First-principles data

Ni–Ge pair (neutral atoms, isolated), lowest electronic state found, head-on collision, by centre-of-mass energy / scalar-relativistic CCSD(T) (remark: not checked against measurements; less sure, as one determinant describes the pair poorly) / minimum approach distance at an energy of 100 eV: 0.991 Å
WCl5 adsorbed on bare cubic TaN(100), distorted, coverage 0.65 per nm², intact / r2SCAN+rVV10 (remark: this method missed its lab check; the program warned about an electronic state; the thin slab distorts; the surface is metastable, as it has a lower form) / E_ad (negative values indicate attraction to the surface): -7.23 eV
reaction Ta((CH3)3CN)(N(CH3)2)3(g) + 9/2 [AlH(CH3)2]2(g) → Al3Ta(s) + 6 Al(CH3)3(g) + (CH3)3CNH2(g) + 3 CH3NCH2(g) + 5 H2(g) / CCSD(T) with measured sublimation enthalpies and rev-vdW-DF2's formation energy of the solid / 298 K reaction enthalpy: 5.51 eV
free-standing (111) slab of polar orthorhombic (Pca21) ZrO₂ with 5 cation layers, polar axis c, at -1.5% biaxial strain, bare / r2SCAN+rVV10 (remark: not checked against measurements; includes the effect of the field from its faces' net charge) / slab excess energy over the equally strained bulk, divided by the combined area of both faces: 1.542 J m⁻² / energy relative to the unstrained bulk monoclinic (P21/c) phase: 480.8 meV per cation
bare Mo(110), tris(dimethylamino)(methyl)silane adsorbed, 1.12 nm² cell / transition-state theory on rev-vdW-DF2//r2SCAN+rVV10 (remark: this method missed its lab check on desorption) / Arrhenius activation energy of molecular desorption at 250 °C: 1.39 eV / log10 of the molecular desorption rate constant in s⁻¹ at 150 °C: 5.2 / log10 of the molecular desorption rate constant in s⁻¹ at 250 °C: 8.3 / log10 of the molecular desorption rate constant in s⁻¹ at 350 °C: 10.5 / log10 of the molecular desorption rate constant in s⁻¹ at 450 °C: 12.0
reaction [Zn(OH)(H₂O)₅]⁺ (octahedral, singlet) → [Zn(OH)(H₂O)₄]⁺ (trigonal bipyramidal, singlet) in water, balanced by liquid water / ωB97M-V/SMD//B3LYP-D4 with 12 explicit outer waters and a learned potential's vibrations (remark: not checked against measurements; unsure by about 10 kJ/mol) / ΔG° at 25 °C: 2.0 kJ/mol
amorphous Si₃N₄ surface with 4.3 NH₂ nm⁻² and 4.3 NH nm⁻², reaction N-H* + WF6 → N-WF5* + HF at a full inhibitor layer of acetic acid (bound by AcOH + NH2* → C2H3O2* + NH3; 4.3 per nm²), less one molecule per cell,, 1.16 nm² cell, gas at 10 Pa / transition-state theory on r2SCAN+rVV10 (remark: not checked against measurements; its edge-sharing tetrahedra may be unusually reactive; one patch of a glass that a learned potential made; the slab has a lower form; with estimated vibrations) / log10(k_des/s⁻¹) of the gaseous product at 400 °C: 10.7 / base-10 logarithm of the reactive sticking coefficient, 400 °C: -7.3
the reaction Al(N(CH3)2)3* + Ti(CH3)Cl3* → Al(N(CH3)2)3Cl* + Ti(CH3)Cl2* on Al-terminated γ-TiAl(110) / rev-vdW-DF2 / d_TS(Ti-Cl), breaking bond: 2.93 Å / Al-Cl bond length in the transition state (forming bond): 2.76 Å / rigid-slab imaginary frequency at the first-order saddle point, given as a positive number: 127 cm^-1 / q_ads(TS), net Bader charge: -2.23 e / ZPE correction to E_a,fwd: 0.00 eV
Σ41 (443)[1-10] symmetric tilt grain boundary in bcc Ta / r2SCAN / shortest Ta-Ta contact: 2.52 Å
first transition state in the aqueous cleavage of the Si-O bond of SiF3-OSi(CH3)3 (a cluster model of a silylated oxide or low-k film) by H3PO4, 3 further explicit waters, etchant at 1 mol/L, associative path; at this point: Si-O forms / B3LYP-D4/C-PCM / length of the Si–O bond to the leaving group: 1.602 Å / abs(ν_imag): 123 cm^-1 / interatomic distance r(Si-O) for the developing bond: 2.299 Å / angle of the bond being formed to the leaving-group bond: 85 degrees
HF on amorphous SiO₂ with 4.1 Si-CH₃ groups/nm², coverage 0.69 per nm², intact / rev-vdW-DF2//r2SCAN+rVV10 (remark: not checked against measurements; one small patch, and a learned potential made the glass) / E_ad (negative values indicate attraction to the surface): -0.40 eV
gas-phase dissociative electron attachment e⁻ + GaCl(NMe2) → GaCl + NMe2⁻ / PBE0-D3(BJ)//ωB97X-D3(BJ) (remark: not checked against measurements) / thermodynamic threshold energy at 0 K: 0.41 eV
a free-standing (100) film of 12 cation layers cut from monoclinic (P21/c) Hf0.5Zr0.5O2, Hf and Zr in alternate planes, bare / LDA on r2SCAN+rVV10 geometries (remark: not checked against measurements) / surface energy per unit area (mean of both faces): 1.92 J m⁻² / relative energy with the bulk monoclinic (P21/c) phase set to zero: 273.4 meV per cation / absolute difference in E_vac between the top and bottom surfaces: 0.00 eV
OH/t-WSi₂(112) (Si-terminated) / rev-vdW-DF2 (remark: this method missed its lab check) / formation energy relative to H₂O(g) and H₂(g): -1.39 eV
amorphous In-Ga-Zn oxide (In:Ga:Zn = 4:2:3), Zn atom (bonded to 4 O; 2.64 Å from the defect) at an O vacancy holding one H (charge +1; as H on metal; the missing O was bonded to 3 In; nearest metals In at 2.0 Å, In at 2.5 Å, Zn at 2.8 Å, In at 2.9 Å and In at 3.3 Å) / HSE06 on r2SCAN geometries (remark: such values missed their lab check; a learned potential made the glass) / ⁶⁷Zn C_Q: 30.1 MHz
the gas-phase dissociative ionization e⁻ + AlMe2I → AlMeI⁺ + CH3 + 2 e⁻ / B2GP-PLYP-D3(BJ)//ωB97X-D3(BJ) (remark: not checked against measurements) / thermodynamic threshold energy at 0 K: 10.04 eV
one S atom on free-standing monolayer h-BN with a divacancy, where it lands / r2SCAN+rVV10 (remark: bonds of the sheet break open) / distance d from the membrane midplane: 0.31 Å / QTAIM charge of S: -0.51 e / magnetic moment in the PAW sphere of S: 0.00 μB / shortest distance between the guest S and the B atoms of the sheet: 1.88 Å / shortest distance between the guest S and the N atoms of the sheet: 1.96 Å / maximum displacement of the membrane atoms: 0.45 Å
anatase TiO₂ co-doped with 2 In substituting for Ti and 2 interstitial H per 8 formula units, lowest arrangement found, stress-free, space group P1 / r2SCAN+rVV10 (remark: not checked against measurements) / average bond length at the Ti sites: 1.938 Å / shortest Ti bond length: 1.839 Å / Ti-site ECoN: 5.6 / maximum titanium offset with respect to its site in the ideal structure: 0.32 Å / average bond length at the In sites: 2.140 Å / shortest In bond length: 2.047 Å
fully lithiated graphite (C₆Li) / r2SCAN (remark: not checked against measurements) / resistivity–mean free path product for transport along a, constant-λ approximation: 9.38 ×10⁻¹⁶ Ω m² / (ρ₀λ)_c, constant mean free path: 40.6 ×10⁻¹⁶ Ω m² / (ρ₀λ)_avg, average over transport directions, constant mean free path: 12.6 ×10⁻¹⁶ Ω m²
InGaZnO₄ (amorphous, quench rate = 270 K/ps), Zn atom (bonded to 4 O; 3.81 Å from the defect) at an O vacancy holding two H (charge +2; as one H on metal and a hydroxyl; the missing O was bonded to 1 In, 1 Ga and 2 Zn; nearest metals Ga at 1.8 Å, In at 2.1 Å, Zn at 2.4 Å, Zn at 2.5 Å and In at 3.5 Å) / LAK on r2SCAN geometries (remark: such values missed their lab check; a learned potential made the glass) / ⁶⁷Zn C_Q: 26.8 MHz
Ar–Ge pair (neutral atoms, isolated), lowest electronic state found, relative to the separate atoms / scalar-relativistic Hartree-Fock (remark: not checked against measurements) / interaction energy at a separation of 1.1 Å: 70.41 eV / interaction energy at a separation of 1.2 Å: 47.82 eV / interaction energy at a separation of 1.3 Å: 32.41 eV / interaction energy at a separation of 1.4 Å: 22.02 eV / interaction energy at a separation of 1.5 Å: 15.05 eV / interaction energy at a separation of 1.6 Å: 10.39 eV
Lu3Ni6Si2 (Im-3m) / r2SCAN / unit cell dimension a: 8.591 Å; vs experiment: a = 8.659 Å
the gas-phase reaction Ni(acac)2 + NH3 → Ni(NH2)(acac) + Hacac, acac: acetylacetonato / CCSD(T)//PBE0-D3(BJ) (remark: not checked against measurements; a ground state's spin is unsure) / molar enthalpy of reaction, Δ_rH_m, at 298 K: 145.2 kJ/mol
clean (100) surface of CoO, reaction Co* + AlCl3(g) → [1 Al in Co's place, with 1 Cl adsorbed]* + CoCl2(g) at a top Co atom (originally bonded to 5 O), 1.42 nm² cell / RPBE//r2SCAN+rVV10 (remark: not checked against measurements) / reaction energy ΔE of the surface conversion: -1.07 eV
amorphous Al₂O₃ with 7.2 OH per 100 Å² of surface, tetrakis(dimethylamido)hafnium adsorbed on a full inhibitor layer of ethanol (bound by EtOH + OH* → C2H5O* + H2O; 5.4 per nm²), 1.11 nm² cell, gas at 10 Pa / transition-state theory on rev-vdW-DF2//r2SCAN+rVV10 (remark: not checked against measurements; one patch of a glass that a learned potential made; the slab has a lower form; with estimated vibrations) / log10 of the fractional coverage of physisorbed or chemisorbed intact molecules in equilibrium with the gas at 250 °C, not counting reactions: -9.5
silicon, F-Au pair (Fᵢ–Au(Si)), charge +1, spin 1/2, about Cs symmetry, nucleus: Si with 3 Si at 2.34 Å and 1 Au at 2.46 Å, with the most spin / DD-PBE0 on HSE06 geometries (remark: the isotropic part lacks core polarization) / isotropic hyperfine constant a(²⁹Si): -72.5 MHz / anisotropic ²⁹Si hyperfine constant b (A∥ = a + 2b): -33.3 MHz
a-InGaZnO (In:Ga:Zn = 3:1:2), hydroxyl's O at interstitial H (charge +1) / HSE06 on r2SCAN geometries (remark: such values missed their lab check; a learned potential made the glass; some sites aren't minima in HSE06; some sites include a lasting rearrangement of the glass) / unsigned ¹⁷O QCC (C_Q), avg. of 22 sites: 5.39 MHz / ¹⁷O NMR quadrupolar coupling magnitude abs(C_Q), lowest of 22 sites: 2.39 MHz / unsigned ¹⁷O QCC (C_Q), max. over 22 sites: 6.93 MHz / ¹⁷O C_Q magnitude std. dev. (1σ, 22 sites): 1.11 MHz / size of the quadrupole coupling C_Q of ¹⁷O (mean over the 3 sites where it's bonded to 2 In): 5.77 MHz / unsigned ¹⁷O QCC (C_Q), avg. of the 7 O(2 In, 1 Zn) sites: 5.41 MHz
reaction Ni(iPr-amd)2* → Ni(iPr-amd)* + iPr-amd* on Si-terminated NiSi2(111), iPr-amd: N,N'-diisopropylacetamidinate / RPBE//rev-vdW-DF2 (remark: the path may rise further; only an estimate, as no saddle converged) / energy barrier for the surface reaction from the adsorbed initial state: 1.27 eV / energy of the activated complex relative to the reactant in the gas phase: 1.17 eV
gas-phase reaction Si(CH3)3(N(CH3)2) + Si(OH)2(OSiH3)2 → Si(CH3)3(OSi(OH)(OSiH3)2) + HN(CH3)2, second reactant: a molecular model of a geminal silanol; surface modeled: silica / r2SCAN-D4//ωB97X-D3(BJ) (remark: not checked against measurements) / H(products) − H(reactants) at 298 K: -76.4 kJ/mol
5-layer stack of MoS2 in AbA BcB CbC BcB AbA stacking, sites lettered from the bottom, anions in capitals / r2SCAN+rVV10 (remark: not checked against measurements) / conduction band edge at K with respect to the vacuum level above the slab: -4.383 eV / layer-resolved CBM weight (layer 1, numbered bottom to top): 50 % / layer-resolved CBM weight (layer 2, numbered bottom to top): 0.00 % / layer-resolved CBM weight (layer 3, numbered bottom to top): 0.00 % / layer-resolved CBM weight (layer 4, numbered bottom to top): 0.00 % / layer-resolved CBM weight (layer 5, numbered bottom to top): 50 %
α-arsenic telluride (C2/m, monoclinic), H interstitial defect (Hᵢ) / r2SCAN+rVV10 with HSE06 band edges (remark: a lower state may be missing; spin-orbit coupling matters here, and is left out; this method missed its lab check) / transition level (+/−) above E_v: 0.46 eV / transition level (+/−) below E_c: 0.30 eV
single W atom on freestanding pristine monolayer 1H-MoS₂ / r2SCAN+rVV10 (remark: not checked against measurements; assumes that the spin changes freely; a lower state that displaces an atom of the sheet isn't counted) / trans-sheet penetration energy barrier measured from the deepest adsorption or binding site: 3.13 eV